When undoped CsAgPSe3 (P21/c) is measured, the band gap is 2.55 eV (powder, 295 K, diffuse reflectance). Within AK13, Ge substituting for P in CsAgPSe3 in P21/c (1 in 4) is found to have a calculated max. energy gap near E<sub>F</sub> of 2.354 eV and a calculated HOMO-LUMO energy gap ΔE<sub>HL</sub> of 0.000 eV.
Within DD-RSH-CAM, a neutral F interstitial in RbCdIrCl6 in P312 (27-atom cell) (remark: doubtful) is found to have a calculated max. energy gap near E<sub>F</sub> of 2.420 eV and a calculated HOMO-LUMO energy gap ΔE<sub>HL</sub> of 2.420 eV.
Within HSE06, the (11-20) TiMo<sub>2</sub>SiC<sub>4</sub> surface in P3m1 (8.3 Å slab) is found to have a calculated band gap of 0.3 eV.
Within optB88-vdW, the (101) ordered Ta<sub>0.5</sub>Nb<sub>0.5</sub>C surface in I4<sub>1</sub>/amd (8.0 Å slab) is found to have a work function of 4.0 eV.
Within PBEsol, the (10-10) PdNiSn<sub>2</sub> surface in P-3m1 (10.4 Å slab) (remark: doubtful) is found to have a density of states N(E) averaged over approximately E<sub>F</sub> ± 0.2 eV of 0.501 states/eV per atom.
A neutral O vacancy (VO) (next to 4 In) in ordered In<sub>1.5</sub>Al<sub>0.5</sub>O<sub>3</sub> in P-6m2 (30 atoms per supercell) was studied in HSE06, where its calculated max. energy gap near E<sub>F</sub> equals 2.529 eV and its calculated HOMO-LUMO energy gap ΔE<sub>HL</sub> equals 2.529 eV.
Mn<sub>2</sub>Co<sub>3</sub>Ni<sub>3</sub> in P4mm was studied in r2SCAN, where its density of states N(E) averaged over approximately E<sub>F</sub> ± 0.4 eV equals 0.729 states/eV per atom, its near-E<sub>F</sub> spin polarization equals -48.44 % and its largest single-site spin moment (m<sub>max</sub>) equals 3.610 μ_B.
A Si atom occupying a Sb lattice site (SiSb) in Ba<sub>2</sub>NiSbO<sub>6</sub> in Fm-3m (1/4 substitution) was studied in HSE06 (remark: doubtful: it includes the strain energy of another functional's geometry), where its energy of substitution equals -1.0 eV.
Neutral antisite Se on the Te sublattice (SeTe) (next to 1 Hf and 2 Zr) in HfZrSe<sub>3</sub>Te in Pm (24-atom cell, chemical potentials of the pure elements) was studied in HSE06+D3(BJ) (remark: doubtful: it includes the strain energy of another functional's geometry), where its formation energy equals -0.8 eV.
the (11-20) MgTi<sub>5</sub> surface in P-6m2 (7.3 Å slab) was studied in EAM (force field), where its E<sub>surf</sub> equals 1.3 J/m².
Within PBEsol, the (11-20) Fe<sub>2</sub>Si surface in P-3m1 (3.9 Å slab) is found to have a work function of 4.8 eV.
Within r2SCAN, Sc<sub>4</sub>AgCu in P4/mmm is found to have a near-E<sub>F</sub> spin polarization of 14.19 % and a largest single-site spin moment (m<sub>max</sub>) of 0.544 μ_B.